DFT results

## InGaSSe, 2D sheet, both in-plane lattice constants changed by +1.5%
PET-OMat-S+D3(BJ) (machine-learned potential) results
strain energy per atom: 3.426 meV per atom
mean in-plane 2D stress (positive = tensile): 1.117 N/m

## tetragonal TaAl [No. 123]
r2SCAN results
bulk modulus B: 166 GPa

## Ti2MoPt [Fm-3m]
rev-vdW-DF2 results
Fermi velocity averaged over the Fermi surface: 3.386 10⁵ m/s

## trigonal Hf5NbC3N3 [No. 156], +0.5% (0001) biaxial strain
PBE results
density of states within about 0.4 eV of the Fermi energy: 0.258 states/eV per atom
strain energy per atom: 0.884 meV per atom
mean in-plane stress (negative in compression): 2.580 GPa

## Pt6GaPb [P4/mmm]
LDA results
remark: doubtful: it includes the strain energy of another functional's geometry
heat of formation: -0.2 eV atom⁻¹

## tetragonal Au2CuIn [No. 123], +3% (001) biaxial strain
PET-MAD-S 1.6 (machine-learned potential) results
strain energy per atom: 4.118 meV per atom
mean in-plane stress (negative in compression): 1.298 GPa

## orthorhombic HfTiN2 [No. 59], -3% (001) biaxial strain
PBEsol results
density of states within about 0.2 eV of the Fermi energy: 0.351 states/eV per atom

## monoclinic Ca2Co2Ga [No. 15]
PBE results
lattice parameter a: 9.213 Å
cell parameter along the b axis: 5.678 Å
c-axis length: 7.593 Å
conventional unit cell angle β: 101.8 degrees

## trigonal SnNCl [No. 156]
LDA results
theoretical electronic band gap: 0.7 eV

## cubic VCoSi [No. 216]
PBE results
mass density: 5.728 g/cm^3
mean distance to the closest neighbouring atom: 2.351 Å
lattice parameter a: 5.428 Å
mean distance between the cobalt site and the 8 closest atoms: 2.351 Å

## CdNi2Br6, 2D sheet, uniaxial strain of +1% in the sheet plane, transverse to the shortest primitive vector
PBEsol results
total magnetic moment per atom: 0.4 μB per atom

## orthorhombic ZrTiSi4 [No. 22], +1.6% (010) biaxial strain
optB86b-vdW results
V/N: 16 A^3/atom

## rhombohedral titanium sesquioxide [No. 167], pressure: 15 GPa
PBEsol results
lattice parameter a: 4.953 Å
c-axis length: 13.58 Å
mass density: 4.961 g/cm^3
mean distance to the closest neighbouring atom: 1.955 Å
mean distance between the titanium site and the 6 closest atoms: 1.991 Å
experimental value: Ti2O3 (R-3c) at ambient pressure: density 4.53 g/cm³ (298 K); Ti2O3 (corundum, R-3c) at ambient pressure: a = 5.158, c = 13.611 Å (296 K)

## monoclinic Cu2PbO2 [No. 15], -1.5% (001) biaxial strain
PBE results
lattice parameter a: 8.144 Å
cell parameter along the b axis: 8.318 Å
c-axis length: 6.160 Å
mass density: 7.870 g/cm^3
mean distance to the closest neighbouring atom: 1.958 Å
d_min(Cu–first shell): 1.873 Å
experimental value: Cu2PbO2 (C2/c): a = 8.223, b = 8.289, c = 6.015 Å (diffraction, on the paper's own axes)

## tetragonal Pb2TiNbO6 [No. 123], -4.5% uniaxial deformation along [110]
PBEsol results
remark: doubtful
strain energy per atom: 14.97 meV per atom

## tetragonal Cs2AuYI6 [No. 123]
MACE-MPA-0 (machine-learned potential) results
V/N: 47 A^3/atom

## monoclinic Ge11Si [No. 8]
Tersoff (force field) results
remark: without LO-TO splitting
highest phonon wavenumber at q = 0 (without LO–TO splitting): 421 cm^-1

## orthorhombic MgFeGeO4 [No. 62]
PBE+U results
heat of formation: -2.3 eV atom⁻¹

## hcp nickel
PBE results
frequency of the lowest Γ-point optical mode (negative values denote imaginary frequencies): 131.1 cm^-1

## InAlNAs [R3m]
optB88-vdW results
remark: doubtful: it includes the strain energy of another functional's geometry
heat of formation: -0.5 eV atom⁻¹

## calcium magnesium metasilicate diopside, -2% (001) biaxial strain
r2SCAN results
lattice parameter a: 9.556 Å
cell parameter along the b axis: 8.732 Å
c-axis length: 5.284 Å
mass density: 3.379 g/cm^3
mean distance to the closest neighbouring atom: 1.720 Å
d_min(O–first shell): 1.584 Å
experimental value: CaMgSi2O6 (C2/c): a = 9.747, b = 8.932, c = 5.249 Å (powder XRD, on the paper's own axes); unstrained CaMgSi2O6 (diopside, C2/c): density 3.3 g/cm³ (approximate value)

## monoclinic NbWS4 [No. 8], -1.2% (100) biaxial strain
GFN1-xTB (tight binding) results
V/N: 16 A^3/atom

## orthorhombic LiC [No. 71], +2% (010) biaxial strain
PBEsol results
average electron effective mass: 0.60 m₀

## CsCl-type CsBr [Pm-3m]
PET-OMAD-S (machine-learned potential) results
V/N: 38 A^3/atom